ordered PbSe<sub>0.4</sub>Te<sub>0.6</sub> [C2/m]
functional: PBEsol
remark: doubtful
mean electron effective mass: 0.13 m_e

Mo [Fm-3m]
functional: PBE
volume: 16.1 Å³/atom
lab value: Mo (Im-3m): volume 15.59 Å³/atom (diffraction)

NaMnVF6 [P42nm]
functional: PBEsol
volume: 12.7 Å³/atom

AlScO<sub>3</sub> [R3c]
functional: HSE06
calculated band gap: 6.70 eV

V2NbHfO8 [P2], ferromagnetic
functional: r2SCAN
remark: doubtful: it includes the strain energy of another functional's geometry
formation energy: -2.95 eV/atom

Ag [C2/m], (001)-plane biaxial strain: -1.2%
functional: PBE
longest distance from Ag to its first shell of neighbours: 2.947 Å
strain normal to the (001) plane: 1.642 %

SnGeSiO<sub>6</sub> [P2]
functional: SevenNet-0 (machine-learned potential)
remark: without LO-TO splitting
highest zone-center phonon frequency: 1063 cm-1

AlCsSeTe [Fmmm], ε = +3% along [010], all other strain components zero
functional: PBE
mean distance to the nearest neighbour: 2.773 Å
shortest distance from Cs to its first shell of neighbours: 3.497 Å
longest distance from Cs to its first shell of neighbours: 3.929 Å

ordered Ga<sub>2</sub>S<sub>1.5</sub>Se<sub>1.5</sub> [P2/m]
functional: PBE+D3(BJ)
remark: doubtful
density of states within about 0.2 eV of the Fermi level: 0.150 states/eV per atom

Sn<sub>4</sub>Pt [Ccce], (001)-plane biaxial strain: -2.4%
functional: r2SCAN
density of states within about 0.2 eV of the Fermi level: 0.281 states/eV per atom
energy relative to the unstrained cell: 12.48 meV/atom
mean in-plane stress, positive in tension: -3.699 GPa

SiC [P63/mmc]
functional: PET-OMat-S (machine-learned potential)
remark: doubtful: it includes the strain energy of another functional's geometry
formation energy: 0.26 eV/atom
lab value: SiC (β, cubic, F-43m): formation enthalpy -65.3 kJ/mol (298 K)

Ni<sub>2</sub>Co<sub>4</sub>Ir [Cm], +1.8% shear deformation between [100] and [010]
functional: LDA
mean distance to the nearest neighbour: 2.410 Å
shortest distance from Ir to its first shell of neighbours: 2.477 Å
longest distance from Ir to its first shell of neighbours: 2.537 Å

Al<sub>3</sub>CuAg [P2/m], -0.5% uniaxial strain parallel to [100]
functional: PBEsol
volume: 16.2 Å³/atom

AlB<sub>3</sub>P<sub>4</sub> [Imm2]
functional: PBE+D3(BJ)
volume: 16.8 Å³/atom

D022 Ga<sub>3</sub>Ta
functional: PBE
volume: 16.1 Å³/atom
lab value: volume 16.05 Å³/atom (diffraction)

ZnGeN<sub>2</sub> [R3m], +2.25% shear deformation between [11-20] and [1-100]
functional: PBE
remark: without LO-TO splitting
highest zone-center phonon frequency: 742 cm-1
lab value: unstrained ZnGeN2 (Pna21): highest zone-centre phonon 785.9 cm⁻¹ (single crystal, polarized micro-Raman)